First-principles data

Calculations on orthorhombic KCa2TaO5 (#71) with CAM-B3LYP yield a theoretical VBM–CBM gap of 7.97 eV. With HSE06 hybrid DFT, we obtain for orthorhombic NbTi2MoB4 (#38) (with the lattice vectors of NbW2MoB4) a theoretical VBM–CBM gap of 0.00 eV. Calculations on tetragonal Co2NbSi3 (#115) with HSE06 hybrid DFT yield a theoretical VBM–CBM gap of 0.00 eV. With TASK, we obtain for tetragonal AgInBr4 (#82) (at 3 GPa) a theoretical VBM–CBM gap of 3.34 eV. With GW (G0W0 from r2SCAN), we obtain for rhombohedral BaZnS2 (#166) a theoretical VBM–CBM gap of 4.58 eV. With HSE06 hybrid DFT, we obtain for Cu2SiTe3 (Cmc21) a theoretical VBM–CBM gap of 0.83 eV. Calculations on Zr3Ge3Ta2C2 (Fmmm) with HSE06 hybrid DFT yield a theoretical VBM–CBM gap of 0.00 eV. With BLYP, we obtain for monoclinic HfZrPtTeS5 (#8) a theoretical VBM–CBM gap of 0.00 eV. With DFT-LDA, we obtain for rhombohedral CuGaSi2O6 (#155) (remark: doubtful: the gap is so narrow that the bands may be crossed or inverted) a theoretical VBM–CBM gap of 0.08 eV. Calculations on tetragonal Ti2Rh2BiAs (#115) with HSE06 hybrid DFT yield a theoretical VBM–CBM gap of 1.41 eV. Calculations on Hf2ZrGa3 (Cmmm) (+1.5% biaxial strain in the (001) plane) with HSE06 hybrid DFT yield a theoretical VBM–CBM gap of 0.00 eV. Calculations on orthorhombic Ga3P2As (#25) (with the lattice vectors of In3P2As) with HSE06 hybrid DFT yield a theoretical VBM–CBM gap of 0.35 eV. With r2SCAN0+SOC, we obtain for rhombohedral ordered SnS0.25Te0.75 (#166) (+2% uniaxial deformation along [11-20], cell otherwise fixed) (remark: doubtful: the cells may be in different spin or electronic states, so their differences needn't come from the stated change) a theoretical VBM–CBM gap of 0.48 eV. With DD-RSH-CAM, we obtain for cubic AlVO4 (#216) (ε_biax = +2% in the (001) plane, all other strains zero) a theoretical VBM–CBM gap of 8.02 eV. With optPBE-vdW, we obtain for monoclinic Sr2MgTeO6 (#12) a theoretical VBM–CBM gap of 2.37 eV. With HSE06 hybrid DFT, we obtain for orthorhombic Ir2CuZn3 (#65) a theoretical VBM–CBM gap of 0.00 eV. With HSE06+D3(BJ), we obtain for rhombohedral Ag2ZrCl6 (#148) (biaxial ε_∥ = -1%, (0001) plane) a theoretical VBM–CBM gap of 4.03 eV. In experiments on GaAl2N3 (alloy, P63mc), the band gap is 4.87 eV (film, optical transmittance and reflectance). Calculations on orthorhombic GaAl2N3 (#44) (at 20 GPa) with DFT (PBEsol) yield a theoretical VBM–CBM gap of 3.24 eV. With DD-RSH-CAM, we obtain for orthorhombic Pb2CdS3 (#71) (biaxial ε_∥ = +4.5%, (001) plane) a theoretical VBM–CBM gap of 1.10 eV. With HSE12s+SOC, we obtain for monoclinic Ir3Al5 (#10) (with the lattice vectors of Ag3Al5) a theoretical VBM–CBM gap of 0.00 eV. With DFT (PBEsol), we obtain for trigonal AlBP2 (#156) (at 6 GPa) (remark: doubtful: the gap is so narrow that the bands may be crossed or inverted) a theoretical VBM–CBM gap of 0.08 eV. With DFT (PBEsol), we obtain for orthorhombic Pt5IrSi3 (#38) a theoretical VBM–CBM gap of 0.00 eV. With optPBE-vdW, we obtain for SrAu2Si2 (I4/mmm) (on the lattice of LaAu2Si2) a theoretical VBM–CBM gap of 0.00 eV. With optB88-vdW, we obtain for tetragonal Pb4GeTe5 (#139) (with the lattice vectors of Pb4SnTe5) a theoretical VBM–CBM gap of 0.76 eV.